First-principles data

We ran HSE06@PBE on HgAl2Te4 (space group I-4, #82) and found that its calculated band gap Eg is 1.81 eV.
We ran PBEsol on Ta2O5 (space group Cmmm, #65) (+2% biaxial strain in the (100) plane, other dimensions held) and found that its mean NN distance is 1.959 Å, its minimum first-shell coordination distance d_min of Ta is 1.924 Å and its longest Ta–X distance (X = first-shell neighbor) is 2.239 Å.
When ThIr2Si2 (space group P4/nmm) (-1.5% biaxial strain in the (001) plane) is calculated with SevenNet-0 (machine-learned potential), the volume is 17.4 Å³ per atom.
When ZrTa2Nb3N6 (space group C2/m, #12) (at 12 GPa) is calculated with PBE, the DOS within ~0.4 eV of EF is 0.413 states/eV per atom.
When Ni4B3 (space group C2/c) (+1% biaxial strain in the (100) plane) is calculated with PBE, the DOS within ~0.4 eV of EF is 0.447 states/eV per atom, the strain energy per atom is 1.593 meV/atom and the ⟨σ∥⟩ (tension positive) is 3.117 GPa.
We ran LDA on GaP (space group I-4m2, #119) (remark: doubtful: it includes the strain energy of another functional's geometry) and found that its E − EZB is 409.4 meV/atom.
When Nb2CN (space group P3m1) is calculated with PBE, the DOS within ~0.2 eV of EF is 0.696 states/eV per atom.
When a two-dimensional crystal of CrTaSe4 is calculated with WC, the DOS within ~0.2 eV of EF is 0.382 states/eV per atom, the spin polarisation near the Fermi level is 12.78 % and the largest atomic spin magnetic moment is 2.384 Bohr magnetons.
When CeN (space group Fm-3m) is calculated with PBE+D3, the DOS within ~0.2 eV of EF is 1.355 states/eV per atom and the average electron speed at the Fermi level is 2.121 10⁵ m/s.
We ran LDA on KGaSiO4 (space group P63, #173) and found that its calculated band gap Eg is 3.87 eV.
When cubic perovskite PbSnO3 (space group Pm-3m) is calculated with SevenNet-l3i5 (machine-learned potential), the heat of formation is -1.35 eV/atom.
When ordered InSb0.5As0.5 (space group Cm, #8) (R3m order) is calculated with PET-OMat-S (machine-learned potential), the relative energy E_rel (reference: Cm ordering) is 10.34 meV/atom.
When Ba2SnTiO6 (space group P4/mmm, #123) (at 6 GPa) is calculated with r2SCAN (remark: doubtful), the electron band mass is 0.70 m0.
We ran PET-OMat-S (machine-learned potential) on Co2PtNiGe8 (space group C2/m, #12) (remark: without LO-TO splitting) and found that its maximum zone-center phonon frequency (no LO-TO splitting) is 236 cm^-1.
When CoPdSi2 (space group P21/m, #11) is calculated with PBE, the DOS within ~0.2 eV of EF is 0.329 states/eV per atom.
In experiments on Fe4N (Pm-3m), the Young's modulus is 159 GPa (powder, nanoindentation). We ran PET-OMat-S (machine-learned potential) on Fe4N (space group Pm-3m) and found that its isotropic shear modulus μ (Hill approximation) is 34.09 GPa, its isotropic Young's modulus in the Voigt–Reuss–Hill (VRH) scheme is 93.77 GPa, its elastic tensor component C11 is 196.3 GPa, its elastic tensor component C12 is 90.22 GPa, its elastic tensor component C44 is 25.16 GPa and its νH is 0.376.
As measured, Al0.5Ga1.5O3 (alloy, monoclinic beta, C2/m) has a band gap of 5.15 eV (film, XPS energy loss onset). When AlGa3O6 (space group R3) is calculated with PW91, the calculated band gap Eg is 3.01 eV.
We ran r2SCAN on ordered Si2.5Ge0.5N4 (space group Cc, #9) (-1% biaxial strain in the (001) plane) and found that its volume is 10.6 Å³ per atom.
Experiment gives FeSi (P213) a bulk modulus of 168 GPa (B20 cubic, 300 K, high-pressure powder XRD). When naquite (FeSi) is calculated with PBEsol, the bulk modulus B is 238 GPa.
We ran PBEsol on ordered Sc0.5In0.5N (space group P4/mmm, #123) (+2.25% shear strain between [100] and [001]) (remark: without LO-TO splitting) and found that its maximum zone-center phonon frequency (no LO-TO splitting) is 508 cm^-1.
We ran PBEsol on AgLiMn2O4 (space group Pmm2, #25) (on the lattice of NaLiMn2O4) (remark: doubtful) and found that its DOS within ~0.2 eV of EF is 0.143 states/eV per atom and its spin polarisation near the Fermi level is 46.61 %.
We ran SevenNet-0+D3(BJ) (machine-learned potential) on ordered GaAs0.25Sb0.75 (space group Amm2, #38) (-1% uniaxial strain along [010]) and found that its volume is 27.1 Å³ per atom.
We ran PET-MAD-S 1.6 (machine-learned potential) on NbTi2Si2Ge (space group P2/m, #10) (+4.5% biaxial strain in the (001) plane) and found that its volume is 16.2 Å³ per atom.
We ran SCAN on cubic SrF2 (space group Fm-3m) and found that its hole conductivity effective mass (directional harmonic mean) is 2.254 m0.
When MoAg (space group Cmmm, #65) (+2.4% biaxial strain in the (010) plane) is calculated with PBEsol, the longest Ag–X distance (X = first-shell neighbor) is 2.987 Å and the strain perpendicular to the (010) plane is -3.511 %.
When Hf3CrC2N2 (space group P4mm, #99) (+0.5% biaxial strain in the (001) plane) is calculated with PBE, the net spin moment is 0.35 Bohr magnetons per atom.
When MgAl2S2Se2 (space group R-3m, #166) (-0.8% biaxial strain in the (0001) plane) is calculated with PBE+D3(BJ), the frequency of the lowest Γ-point optical mode (negative values denote imaginary frequencies) is 40.73 cm^-1.
When ZnIn2Se4 (space group I-4) (-2% biaxial strain in the (001) plane) is calculated with PBEsol, the strain energy per atom is 3.636 meV/atom and the ⟨σ∥⟩ (tension positive) is -1.144 GPa.
When orthorhombic CoSb2 (-1% biaxial strain in the (010) plane) is calculated with PBEsol, the volume is 19.3 Å³ per atom.
We ran PBEsol on a two-dimensional crystal of ordered W0.75Mo0.25S2 (+2% uniaxial strain in its plane, at right angles to a shortest lattice vector, other dimensions held) and found that its calculated Eg^dir is 1.739 eV.
When CoCu (space group C2/m) (-0.8% uniaxial strain along [100]) is calculated with PBE, the net spin moment is 0.79 Bohr magnetons per atom.
When Ti2Te3 (space group P-31c, #163) is calculated with r2SCAN, the DOS within ~0.4 eV of EF is 0.736 states/eV per atom.